DFT results

Formula	Symmetry	System	Theory	Remark	Calculated bandgap [eV]	expt.
GaInO2	-	two-dimensional crystal	PBE0@PBE	-	2.30	-
TiZrBa2O6	Fm-3m	-	RPBE	-	2.35	TiZrBa2O6 (alloy, Pm-3m): band gap = 3.3 eV (diffuse reflectance)
SnSi2O6	C2	-	PBEsol	-	3.31	-
PtZrS2Se2	-	two-dimensional crystal	r²SCAN	-	0.87	-
InGaAl2P4	P3m1	-1.5% biaxial strain in the (0001) plane	PBE0	-	2.65	-
Na3LiZn2S4	Imm2	at 5 GPa	PBEsol+D3(BJ)	-	1.69	-
antiperovskite Yb3SnO	Pm-3m	-	PBE	4f levels left out	0.00	-
Ni4LuP2	P42/mnm	-0.75% biaxial strain in the (100) plane	PBEsol	-	0.00	unstrained Ni4LuP2 (P42/mnm): band gap = 0 eV (a metal, no gap)
TaRu3O8	Cmmm	-	PBE	-	0.00	-
rutile ZnF2	P42/mnm	-	GW (G₀W₀@PBE)	doubtful: the result may have an error that comes from the set-up or the analysis	6.22	band gap = 7.0 eV
AuLiSb	P4222	-	rev-vdW-DF2	-	0.00	-
diamond cubic Si	Fd-3m	-	GW (G₀W₀@PBEsol)	-	1.06	band gap = 1.1 eV (diamond cubic)
ZnMgO2	P3m1	P3m1 order with 33% unlike pairs	PBE+D3(BJ)	-	1.70	Mg0.5Zn0.5O (alloy): band gap = 4.5 eV (film)
LiTaO3	Cmcm	-3% biaxial strain in the (100) plane, other dimensions held	HSE06	-	5.26	unstrained LiTaO3 (R3c): band gap = 4.8 eV
Ga4NSb3	Amm2	-	LAK	-	0.00	-
WMoSrBaO8	I-4	on the lattice of BaCaMoWO8	HSE06	-	5.48	-